Computed values

Compound	Space group	Case	Theory	Remark	Result	measured
InAl6P5As2	No. 44	-	HSE06@PBE	-	calculated width of the largest electronic gap close to EF 1.869 eV; calculated energy gap between occupied and unoccupied states 1.869 eV	-
SrLaGaO4	No. 107	Zn at the Ga position (Zn_Ga), 1 in 5	revTPSS	-	calculated width of the largest electronic gap close to EF 2.693 eV; calculated energy gap between occupied and unoccupied states 0.000 eV	-
tetragonal BaSnF4	-	neutral F vacancy defect (Vac_F) (next to 4 Ba), 24-atom cell	r²SCAN+D3(BJ)	-	calculated width of the largest electronic gap close to EF 2.799 eV; calculated energy gap between occupied and unoccupied states 0.000 eV	-
Ge5Si3	No. 25	-	PBEsol	-	calculated width of the largest electronic gap close to EF 0.448 eV; calculated energy gap between occupied and unoccupied states 0.448 eV	-
ScCu3In2O6	P-3m1	Pb substituting for Cu (site 2 of 2), 1 in 9	PBEsol	-	calculated width of the largest electronic gap close to EF 0.546 eV; calculated energy gap between occupied and unoccupied states 0.000 eV	-
InGaAl2N4	No. 111	neutral interstitial N (N_i), 64-atom cell	HSE06	-	calculated width of the largest electronic gap close to EF 2.397 eV; calculated energy gap between occupied and unoccupied states 2.397 eV; total magnetization of the cell 1 μB; maximum spin magnetic moment on a single atom 0.242 μB	-
GeSi6	Cm	As substituting for Ge (site 2 of 2), 1 in 6	PBEsol	doubtful: the k-points may have missed a band edge, or a crossing of bands	calculated width of the largest electronic gap close to EF 0.519 eV; calculated energy gap between occupied and unoccupied states 0.000 eV	-
Ca6O4SeS	No. 164	-	PBEsol	-	calculated width of the largest electronic gap close to EF 1.006 eV; calculated energy gap between occupied and unoccupied states 1.006 eV	-
CdZn2O3	No. 156	neutral O vacancy defect (Vac_O) (next to 1 Cd and 3 Zn), 24-atom cell	PBE0@PBE	-	calculated width of the largest electronic gap close to EF 2.423 eV; calculated energy gap between occupied and unoccupied states 2.423 eV	-
LiSrTiH6	No. 216	Zn at the Li position (Zn_Li), 1 in 4	r²SCAN+rVV10	doubtful	calculated width of the largest electronic gap close to EF 1.527 eV	-
In3Al2P5	No. 44	-	r2SCAN	-	calculated width of the largest electronic gap close to EF 1.663 eV; calculated energy gap between occupied and unoccupied states 1.663 eV	In3Al2P5 (alloy, P63mc): band gap 2.23 eV (nanostructure, 300 K, photoluminescence)
Na3TaS4	No. 215	neutral S vacancy defect (Vac_S), 32-atom cell	r2SCAN	-	calculated width of the largest electronic gap close to EF 1.949 eV; calculated energy gap between occupied and unoccupied states 1.696 eV	-
Mg2Cd2STe3	No. 25	neutral Cd vacancy defect (Vac_Cd) (next to 4 Te), 32-atom cell	r2SCAN	-	calculated width of the largest electronic gap close to EF 1.538 eV; calculated energy gap between occupied and unoccupied states 0.000 eV	-
Hf3ZrO8	No. 25	neutral H in an interstitial position (H_i), 24-atom cell	LDA	-	calculated width of the largest electronic gap close to EF 3.770 eV; calculated energy gap between occupied and unoccupied states 0.000 eV	-
Cd4SeTe3	No. 156	-	HSE06@PBE	-	calculated width of the largest electronic gap close to EF 0.951 eV; calculated energy gap between occupied and unoccupied states 0.951 eV	-
beta-Si3N4	-	neutral Si vacancy defect (Vac_Si), 28-atom cell	PBE	doubtful: the moment doesn't fit the electron count, so bands are partly filled on this k-mesh	calculated width of the largest electronic gap close to EF 3.395 eV; calculated energy gap between occupied and unoccupied states 0.000 eV	undoped Si3N4 (amorphous): band gap 5.0 eV (298 K)
MgS	P63mc	In substituting for Mg (site 1 of 2), 1 in 16	B3LYP	-	calculated width of the largest electronic gap close to EF 2.803 eV; calculated energy gap between occupied and unoccupied states 0.000 eV	-
Zn8S5Se3	No. 156	P at the S position (P_S) (site 1 of 5), 6.67% P	PBEsol	-	calculated width of the largest electronic gap close to EF 1.317 eV; calculated energy gap between occupied and unoccupied states 0.000 eV	-
thenardite (Na2SO4)	-	-	PBE0	-	calculated width of the largest electronic gap close to EF 7.873 eV; calculated energy gap between occupied and unoccupied states 7.873 eV	-
Ga4TeSe3	No. 156	neutral Se vacancy defect (Vac_Se) (site 3 of 3), 32-atom cell	PBE0@PBE	-	calculated width of the largest electronic gap close to EF 1.201 eV; calculated energy gap between occupied and unoccupied states 1.201 eV	-
MgZn5O6	No. 156	neutral O vacancy defect (Vac_O) (site 1 of 6), 36-atom cell	PBEsol	-	calculated width of the largest electronic gap close to EF 0.624 eV; calculated energy gap between occupied and unoccupied states 0.624 eV	-
Hf2ZrSe6	No. 12	neutral Se vacancy defect (Vac_Se) (next to 1 Hf and 2 Zr), 27-atom cell	r²SCAN+D3(BJ)	doubtful: the moment doesn't fit the electron count, so bands are partly filled on this k-mesh	calculated width of the largest electronic gap close to EF 0.895 eV; calculated energy gap between occupied and unoccupied states 0.000 eV	-
GeSiN2O	No. 1	neutral Si-on-Ge antisite (Si_Ge), 30-atom cell	LDA	-	calculated width of the largest electronic gap close to EF 3.893 eV; calculated energy gap between occupied and unoccupied states 3.893 eV	-
SnGe2SiO8	No. 65	neutral O vacancy defect (Vac_O) (next to 1 Ge, 1 Si and 1 Sn), 24-atom cell	HSE06@PBE	-	calculated width of the largest electronic gap close to EF 2.764 eV; calculated energy gap between occupied and unoccupied states 2.764 eV	-
Tl2Ga2SeTe3	Fmm2	neutral Te vacancy (site 2 of 2), 32-atom cell	HSE06@PBE	-	calculated width of the largest electronic gap close to EF 0.633 eV; calculated energy gap between occupied and unoccupied states 0.633 eV	-
HfSSe	P3m1	neutral S interstitial, 27-atom cell	PBE+D3(BJ)	-	calculated width of the largest electronic gap close to EF 0.620 eV; calculated energy gap between occupied and unoccupied states 0.620 eV	-
AlInN2	No. 8	P at the N position (P_N) (site 3 of 4), 1 in 16	PBE0@PBE	-	calculated width of the largest electronic gap close to EF 1.715 eV; calculated energy gap between occupied and unoccupied states 1.715 eV	Al0.5In0.5N (alloy, wurtzite, P63mc): optical gap 2.56 eV (film, sputtered on sapphire, degenerate n-type 10^20-10^21 cm-3, Burstein-Moss shifted)
GaAlAs2	No. 31	S at the As position (S_As) (next to 3 Al and 1 Ga), 1 in 16	r2SCAN	-	calculated width of the largest electronic gap close to EF 1.507 eV; calculated energy gap between occupied and unoccupied states 0.000 eV	-
CdCr2Se4	No. 141	-	r2SCAN	-	calculated width of the largest electronic gap close to EF 0.782 eV; calculated energy gap between occupied and unoccupied states 0.782 eV	CdCr2Se4 (spinel): band gap 1.3 eV (direct)
half-Heusler TiPtSn	-	-	PBEsol0	-	calculated width of the largest electronic gap close to EF 2.054 eV; calculated energy gap between occupied and unoccupied states 2.054 eV	-
SnSi5Ge6	No. 6	-	HSE06@PBE	-	calculated width of the largest electronic gap close to EF 0.858 eV; calculated energy gap between occupied and unoccupied states 0.858 eV	-
B3N2P	No. 8	O at the N position (O_N) (site 1 of 4), 1 in 12	PBEsol	-	calculated width of the largest electronic gap close to EF 0.365 eV; calculated energy gap between occupied and unoccupied states 0.365 eV	-